First-principles data

Compound, Symmetry, Case, experiment, Theory, Remark, Result
B2 CsCl, -, "neutral missing Cs atom (V_Cs), 32 atoms per supercell", -, r2SCAN, -, M_tot per cell 0.972 Bohr magnetons; largest atomic spin magnetic moment 0.070 Bohr magnetons
Cu₂Al₅(010) surface, P1̄, 17.0-Å-thick slab, -, WC, doubtful: it includes the strain energy of another functional's geometry, surface energy γ 1.1 J/m²
CaF2-type NiSi₂, -, "neutral antisite Ni on the Si sublattice (Ni_Si), 24-atom host supercell, Ni-rich regime", -, PBE, -, formation enthalpy -0.8 eV
hexagonal-diamond Ge, P63/mmc, "(0001) surface, 6.7 Å film, hydrogen-capped", -, PBE, -, surface energy referenced to the bulk and molecular H₂ 0.279 J/m²
WMo3O12, Amm2, -, -, rev-vdW-DF2, -, cell volume per atom 13 Å3/atom
CsKH₆SnO₆, R3, -, -, PBE, -, D_calc 3.532 g/cm³; ⟨d_NN⟩ 1.317 angstrom; unit cell dimension a 7.198 angstrom; unit-cell edge length c 12.35 angstrom; mean separation ⟨d⟩ between potassium and its 6 closest neighbors 2.890 angstrom; mean separation ⟨d⟩ between cesium and its 6 closest neighbors 2.914 angstrom
InB5Al2N8, I-4m2, -, -, r2SCAN, -, unit cell dimension a 5.625 angstrom; unit-cell edge length c 8.265 angstrom
Ga₃AsSb₂, Cm, "neutral antisite Sb on the As sublattice (Sb_As), 30-atom supercell, elemental reference states", -, WC, doubtful: it includes the strain energy of another functional's geometry, formation enthalpy 0.2 eV
Ni₃In₂S₂ shandite, -, "Ga substitutional on In (Ga_In) (6-fold site), substituted fraction x = 1/8", -, MACE-MPA-0 (machine-learned potential), -, substitution energy 0.1 eV
Rb₂Cu₂Ti₂P₃N, Fmm2, -, -, PBEsol, -, D_calc 3.746 g/cm³; ⟨d_NN⟩ 2.326 angstrom; unit cell dimension a 7.646 angstrom; b-axis lattice constant 7.925 angstrom; unit-cell edge length c 14.65 angstrom; mean separation ⟨d⟩ between nitrogen and its 4 closest neighbors 2.094 angstrom
C11b NbSi2, I4/mmm, "neutral Si-on-Nb antisite, 27-atom cell, Si-rich", -, PBEsol, -, formation enthalpy 1.8 eV
rock-salt RbCl(001) surface, Fm3̄m, 16.3-Å-thick slab, -, PBE+D3, doubtful: it includes the strain energy of another functional's geometry, surface energy γ 0.2 J/m²
Pb₂SSe(112̄0) surface, R3̄m, 4.3-Å-thick slab, "bulk PbS0.5Se0.5 (alloy, Fm-3m): band gap = 0.33 eV (300 K)", HSE06, -, theoretical bandgap 2.3 eV
Hf₂P₂S(101̄1) surface, P3̄m1, 9.3-Å-thick slab, -, WC, doubtful: it includes the strain energy of another functional's geometry, surface energy γ 1.0 J/m²
PbWS₄(001) surface, I4₁/a, 3.9-Å-thick slab, -, r2SCAN, -, electron affinity (EA) 4.8 eV
α-NaS(101̄0) surface, -, 17.6-Å-thick slab, -, PBEsol, -, surface energy γ 0.5 J/m²
Ta₃NbC₄, P4/mmm, "neutral missing Nb atom (V_Nb), 32 atoms per supercell", -, PBE, -, average outward displacement of the defect's nearest neighbors 0.018 angstrom; maximum displacement of a host atom from its unrelaxed position 0.083 angstrom
WGe₂(100) surface, I4/mmm, 14.9-Å-thick slab, -, PBE, -, DOS near E_F (about ±0.2 eV) 0.474 states/eV per atom
MoCrAl, I4mm, -, -, PBEsol, -, heat of formation -0.1 eV per atom
Na₄BrCl₃, Pm3̄m, -, -, PBE, -, D_calc 2.396 g/cm³; ⟨d_NN⟩ 2.889 angstrom; unit cell dimension a 5.777 angstrom; mean separation ⟨d⟩ between chlorine and its 6 closest neighbors 2.889 angstrom; mean separation ⟨d⟩ between bromine and its 6 closest neighbors 2.889 angstrom
3C-SiC, F4̄3m, -, volume = 10.35 Å³/atom (diffraction), PET-OMAD-S (machine-learned potential), -, cell volume per atom 10 Å3/atom
CdTe, I-4m2, "Ag substituting for Cd, under +0.75% of biaxial strain in the (001) plane, 1 in 16", -, PBEsol, -, unit cell dimension a 4.628 angstrom; unit-cell edge length c 6.357 angstrom; mean distance between the dopant and its 4 nearest neighbours 2.739 angstrom; per-atom volume change ΔV/V_0 -0.789 %
CrMnB₈(100) surface, C2/m, 5.4-Å-thick slab, -, MACE-MPA-0 (machine-learned potential), -, surface energy γ 3.5 J/m²
InAlS₃, R3c, -, -, PBE0@PBE, -, theoretical bandgap 3.3 eV